Within PBEsol, tetragonal Nb<sub>2</sub>TiN<sub>3</sub> (I4/mmm) is found to have a bulk modulus of 324 GPa.
Within MACE-MPA-0 (machine-learned potential), monoclinic Co<sub>3</sub>Pd<sub>2</sub>Si<sub>10</sub> (C2/m) is found to have a lowest zone-center optical phonon frequency (negative if imaginary) of 50.54 cm⁻¹.
Within MACE-MPA-0 (machine-learned potential), orthorhombic Ni<sub>2</sub>GaSb (Pmn2<sub>1</sub>) (+1.2% uniaxial strain parallel to [001]) is found to have a strain energy per atom of 0.210 meV/atom and a uniaxial stress (+ tensile, − compressive) of 0.360 GPa.
orthorhombic Ge<sub>2</sub>Sn (Imm2) was studied in PBEsol (remark: doubtful), where its average DOS within approximately ±0.2 eV of the Fermi level equals 0.052 states/eV per atom.
ferroelectric NaNO<sub>2</sub> ((100) in-plane biaxial strain of -1.2%) was studied in PET-OMat-S (machine-learned potential), where its V/N equals 13.8 Å³/atom. Experiment gives unstrained NaNO2 (Imm2) a volume of 13.00 Å³/atom (30 K, diffraction).
SrZnPF (P4/nmm) was studied in PBE+D4, where its V/N equals 18.2 Å³/atom. Experiment gives it a volume of 18.31 Å³/atom (diffraction).
tetragonal SnSi<sub>4</sub>C<sub>5</sub> (I-4) was studied in SevenNet-l3i5 (machine-learned potential), where its bulk modulus equals 190 GPa.
Sr2CaTi3O9 (P4/mmm) (at 6 GPa) was studied in LAK, where its calculated energy band gap equals 2.59 eV.
α-Ga2O3 (R-3c) (+2.4% biaxial strain in the (0001) plane) was studied in optB88-vdW, where its calculated direct band gap equals 2.605 eV. Measurements on unstrained Ga2O3 (corundum, R-3c) find a smallest direct gap of 5.32 eV.
Within TPSS, rhombohedral Mn<sub>2</sub>SeTe (R3m) (remark: not the ground state; doubtful) is found to have an average DOS within approximately ±0.2 eV of the Fermi level of 0.200 states/eV per atom and a spin polarization ratio near the Fermi energy of -32.42 %.
cubic FePd (Pm-3m) was studied in PET-OMat-S (machine-learned potential) (remark: not the ground state), where its V/N equals 14.1 Å³/atom.
Within PBEsol, Pd2TeSe3 (P21) (-2.25% biaxial strain in the (010) plane, other dimensions held) is found to have a mean nearest-neighbor separation of 2.528 Å, a minimum distance from Pd to its nearest neighbors of 2.483 Å and a distance from Pd to its farthest first-shell neighbor of 2.646 Å.
Within SevenNet-l3i5+D3(BJ) (machine-learned potential), cubic SrTiO<sub>3</sub> (Pm-3m) ((001) in-plane biaxial strain of +0.5%) is found to have a V/N of 12.1 Å³/atom. As measured, unstrained SrTiO3 (Pm-3m) has a volume of 11.91 Å³/atom (diffraction).
Within PET-OMat-S (machine-learned potential), hexagonal RuWCN (P-6m2) is found to have a V/N of 10.3 Å³/atom.
rhombohedral RuCo<sub>3</sub>GeSi<sub>3</sub> (R3) ((0001) in-plane biaxial strain of -1.5%) was studied in PBEsol, where its V/N equals 11.4 Å³/atom.
monoclinic BaPbZr<sub>2</sub>O<sub>6</sub> (Pm) was studied in LDA, where its formation energy equals -3.26 eV per atom.
Within vdW-DF-cx, monoclinic GeSiO<sub>4</sub> (C2/m) (external pressure of 1.5 GPa) is found to have an electron band mass of 0.38 m_e.
Within PBE, ilmenite CdSnO3 (R-3) is found to have a calculated direct band gap of 1.267 eV. As measured, it has a band gap of 3.07 eV (ilmenite).
Within r²SCAN, trigonal Sn<sub>3</sub>STe<sub>2</sub> (P3m1) (P3m1 site ordering, fraction of unlike pairs = 33%) (remark: doubtful: it includes the strain energy of another functional's geometry) is found to have a configurational energy relative to the ordered P-3m1 structure containing 33% unlike pairs of -0.018 meV/atom.
Zn3Si2GeN6 (P31m) (+1.6% uniaxial strain along [11-20], other dimensions held) was studied in PBE, where its mean nearest-neighbor separation equals 1.817 Å, its minimum distance from Ge to its nearest neighbors equals 1.788 Å and its distance from Ge to its farthest first-shell neighbor equals 1.788 Å.
Within PET-OMAD-S (machine-learned potential), tetragonal Sc<sub>4</sub>YN<sub>5</sub> (I4/mmm) is found to have a formation energy of -2.01 eV per atom.
Within optB88-vdW, TaNb4N5 (P-6m2) (remark: doubtful: it includes the strain energy of another functional's geometry) is found to have a formation energy of -1.54 eV per atom.
Within LAK, trigonal Ga<sub>2</sub>CO (P3m1) is found to have an average DOS within approximately ±0.2 eV of the Fermi level of 0.104 states/eV per atom.
Within SevenNet-l3i5 (machine-learned potential), tetragonal Sr<sub>2</sub>ZrRuO<sub>6</sub> (P4/mmm) is found to have a formation energy of -2.46 eV per atom.